Task: estimate the DFT-r2SCAN result for Rh3Pt intermetallic in Pm-3m.
Answer: average volume per atom 14.1 Å^3/atom

Q: What does DFT-PBEsol give for rubidium actinium telluride (RbAcTe2) in P6_3/mmc?
A: The average volume per atom is 42.1 Å^3/atom.

Q: What does MACE-MPA-0 (machine-learned potential) give for calcium platinum phosphide (CaPtP) in I4_1md?
A: The average volume per atom is 19.9 Å^3/atom.

Task: estimate the DFT-PBEsol result for lanthanum scandium indium oxide (LaScIn2O6) in R-3 (+1.6% [11-20] uniaxial strain).
Answer: average volume per atom 15.0 Å^3/atom

Q: What does MACE-MPA-0 (machine-learned potential) give for Co4Pd intermetallic in C2/m?
A: The average volume per atom is 12.0 Å^3/atom.

Q: What does DFT-r2SCAN give for MgCu3 intermetallic in I4/mmm?
A: The average volume per atom is 12.9 Å^3/atom.

Q: What does DFT-HSE06 give for ZrNi6Al intermetallic in P4/mmm (+3% (110) biaxial strain)?
A: The average volume per atom is 12.3 Å^3/atom.

Q: What does DFT-HSE06 give for HfMo2SiC4 in P3m1?
A: The average volume per atom is 12.6 Å^3/atom.

Task: estimate the mBEEF result for Ag2Al2Se2TeS in P1 (pressurized to 6 GPa).
Answer: average volume per atom 22.8 Å^3/atom

Task: estimate the DFT-r2SCAN result for lithium thallium sulfide (LiTlS) in P3m1.
Answer: average volume per atom 24.6 Å^3/atom

Task: estimate the rVV10 result for TiPtS3Te in P3m1.
Answer: average volume per atom 21.6 Å^3/atom

Q: What does PET-OMat-S (machine-learned potential) give for Zr2Cu4ZnAl intermetallic in P-3m1?
A: The average volume per atom is 15.4 Å^3/atom.

Task: estimate the optB88-vdW result for Ge3O4 in P21/c.
Answer: average volume per atom 13.8 Å^3/atom

Task: estimate the rVV10 result for ScGe2GaSe5 in P3m1.
Answer: average volume per atom 24.3 Å^3/atom

Task: estimate the vdW-DF2 result for SrLaPt4 intermetallic in C2/m.
Answer: average volume per atom 25.7 Å^3/atom

Task: estimate the vdW-DF-cx result for Zr2IClBr4 in Pm.
Answer: average volume per atom 29.8 Å^3/atom

In experiments on Ag (P63/mmc), the volume is 17.81 Å³/atom (diffraction).
Q: What does DFT-PBEsol give for hcp Ag in P63/mmc?
A: The average volume per atom is 16.7 Å^3/atom.

Measurements on YNiIn2 (Cmcm) find a volume of 20.52 Å³/atom (diffraction).
Task: estimate the HISS result for YNiIn2 intermetallic in Cmcm.
Answer: average volume per atom 20.4 Å^3/atom

Q: What does mBEEF give for magnesium zinc platinum oxide (MgZnPtO4) in Imma?
A: The average volume per atom is 11.0 Å^3/atom.

In experiments on unstrained GeO2 (P3121), the volume is 13.54 Å³/atom (298 K, diffraction).
Task: estimate the PET-OMAD-S (machine-learned potential) result for quartz-type GeO2 (-3% (0001) biaxial strain).
Answer: average volume per atom 13.0 Å^3/atom

Experiment gives unstrained LiI (Fm-3m) a volume of 27.00 Å³/atom (diffraction).
Task: estimate the r2SCAN+D3(BJ) result for LiI in P-3m1 (-1% uniaxial strain along [1-100]).
Answer: average volume per atom 31.8 Å^3/atom

When AgAlS2 (I-42d) is measured, the volume is 20.80 Å³/atom (diffraction).
Q: What does PET-OMAD-S (machine-learned potential) give for chalcopyrite AgAlS2?
A: The average volume per atom is 20.7 Å^3/atom.

Task: estimate the DFT (LDA) result for Cd5S3Se2 in I-4m2 (+2% uniaxial strain along [001]).
Answer: average volume per atom 24.9 Å^3/atom

Task: estimate the DFT-PBEsol result for cadmium cobalt oxide (CdCo3O4) in R3m (remark: not the ground state).
Answer: average volume per atom 11.9 Å^3/atom